Calculated properties

monoclinic BiSb₃ [No. 10]
functional: r2SCAN
density: 7.19 g/cm³
energy relative to the most stable decomposition products: 14 meV/atom
cohesive energy of the solid: 2.47 eV per atom
density of states at the Fermi energy: 0.079 per eV per atom

orthorhombic Nb₄ZnGa₉ [No. 65]
functional: PBEsol
ΔHf: -0.29 eV per atom

rhombohedral La₂O₃ [No. 167], (0001) face
functional: r2SCAN
specific surface energy: 1.04 J/m2

tetragonal ZnGa₂SnN₄ [No. 82]
functional: HSE06
valence band complexity factor Nv*K* from HSE06: 3.0
smallest principal hole effective mass (HSE06): 0.92 m₀
HSE06-calculated hole mass mh along the highest-mass direction: 0.95 m₀
minimum vertical separation between the two highest valence bands near the VBM (HSE06): 0.01 eV
assured hole Fermi surface complexity factor (HSE06): 3.0
assured hole density-of-states effective mass (HSE06): 1.95 m₀

trigonal CsPbSb [No. 156], temperature: 600, bands: hse06, carriers: holes, doping: 19
functional: perturbation theory (r2SCAN)
ε_inf specified in the AMSET settings: 12.0

hexagonal ZnTaWN₃ [No. 186]
functional: r2SCAN+rVV10
magnetic moment per atom: 0.00 μB/atom

Pt2ZnH [I-4m2]
functional: r2SCAN
magnetic moment per atom: 0.00 μB/atom

tetragonal Zr₂NbTe₇ [No. 139], (112) face
functional: r2SCAN+rVV10
specific surface energy: 0.77 J/m2

monoclinic BaSr₂Y₂Cu₂PtO₁₀ [No. 8]
functional: r2SCAN+U
cell volume per atom: 13.8 A^3/atom

TlHg3Cd3SnAs3Se12 [R3]
functional: r2SCAN+rVV10
density: 6.07 g/cm³
energy relative to the most stable decomposition products: 29 meV/atom
cohesive energy of the solid: 2.69 eV per atom

monoclinic CaGdTiMoO₆ [No. 4]
functional: r2SCAN+U
remark: the magnetic order is undecided
largest site-resolved magnetic moment: 6.83 μB
saturation magnetisation μ_0M_s: 0.00 T
energy of the lowest non-ferromagnetic order relative to the ferromagnetic state: -62 meV per magnetic atom

KCrF3 [Pnma]
functional: r2SCAN
cell volume per atom: 14.5 A^3/atom
experiment: KCrF3 (I4/mcm): volume 14.69 Å³/atom (diffraction)

rhombohedral MgCdTeSe [No. 160]
functional: r2SCAN+rVV10
density: 4.69 g/cm³
energy relative to the most stable decomposition products: 72 meV/atom
cohesive energy of the solid: 3.01 eV per atom

tetragonal InGa₅N₆ [No. 115]
functional: HSE06
ΔHf: -0.42 eV per atom

InP, temperature: 300, grain: 20
functional: Boltzmann equation in r2SCAN+rVV10
orientation-averaged phonon thermal conductivity at 300 K from r²SCAN Boltzmann transport calculations: 70.73 W/mK
minimum over directions of the lattice thermal conductivity κl at 300 K from r2SCAN Boltzmann transport: 70.73 W/mK
highest-to-lowest directional ratio of lattice thermal conductivity κl at 300 K obtained by solving the BTE with r2SCAN force constants: 1.00
average phonon linewidth-to-frequency ratio at 300 K from the Boltzmann transport equation with r2SCAN: 0.28 %
off-diagonal fraction κOD/κL at 300 K (BTE, r2SCAN): 0.40 %
mean phonon thermal conductivity κph at 300 K and 20 nm grain size calculated using r2SCAN with van der Waals corrections: 5.22 W/mK
experiment: thermal conductivity 68 W/(m K) (cubic, 300 K)

rhombohedral ordered GeSe₀.₅S₀.₅ [No. 160]
functional: HSE06
theoretical E_gap: 0.66 eV
experiment: GeSe0.5S0.5 (alloy, Pnma): band gap 1.38 eV (polarised absorption and photoreflectance)

triclinic Al₂Ge₂O₇ [No. 2]
functional: DD-r2SCANH with spin-orbit coupling
theoretical E_gap: 6.91 eV

monoclinic Tl₂In₁₀Sn₃Te₁₉ [No. 5]
functional: Boltzmann equation in r2SCAN+rVV10
off-diagonal share of the phonon thermal conductivity at 300 K (r2SCAN including dispersion interactions): 44 %
highest-to-lowest directional ratio of lattice thermal conductivity κl at 300 K obtained by solving the BTE with r2SCAN force constants: 1.60
minimum over directions of the lattice thermal conductivity κl at 300 K from r2SCAN Boltzmann transport: 0.20 W/mK
mean relative phonon linewidth at 300 K (dispersion-corrected r2SCAN): 4.6 %
orientation-averaged phonon thermal conductivity at 300 K from r²SCAN Boltzmann transport calculations: 0.25 W/mK

rhombohedral V₃MoO₆ [No. 146]
functional: r2SCAN+U
ΔHf: -2.35 eV per atom

Rb3Ag2GaS4 [Pna21]
functional: r2SCAN+rVV10
shear modulus of elasticity: 9 GPa
modulus of elasticity: 23 GPa

tetragonal ZnMn₃Al₈O₁₆ [No. 115]
functional: r2SCAN+U
density: 4.26 g/cm³
energy relative to the most stable decomposition products: 2 meV/atom

Zr3Al3N [Fd-3m], spin-orbit: if heavy
functional: r2SCAN
ρ(300 K) for 8 nm × 8 nm wire (r2SCAN, SOC-corrected where applicable): 102.5 uOhm cm

monoclinic PbCu₂O₂ [No. 15], temperature: 300
functional: r2SCAN+U
phonon thermal conductivity κph in the direction where it is highest, from the Boltzmann equation with r2SCAN+U at 300 K: 3.33 W/mK
directionally averaged isotopically pure lattice thermal conductivity κ_lat at 300 K from the Boltzmann transport equation with r²SCAN+U: 2.78 W/mK
four-phonon contribution to the total scattering rate of heat-carrying phonons at 300 K (BTE, r2SCAN+U): 21.6 %
thermal-conductivity-weighted median phonon mean free path Λ50 at 300 K (Boltzmann transport, r2SCAN with Hubbard U): 18.1 nm
κph,a (300 K, r2SCAN+U BTE): 3.24 W/mK
lattice contribution to the thermal conductivity along b at 300 K (Peierls–Boltzmann equation, r2SCAN with a Hubbard U correction): 2.47 W/mK

ilmenite-type LiNbO₃ [No. 148]
functional: r2SCANh
remark: without LO-TO splitting
highest-frequency Γ mode without LO–TO splitting: 805 cm-1
experiment: highest zone-centre phonon 738 cm⁻¹ (powder, Raman scattering)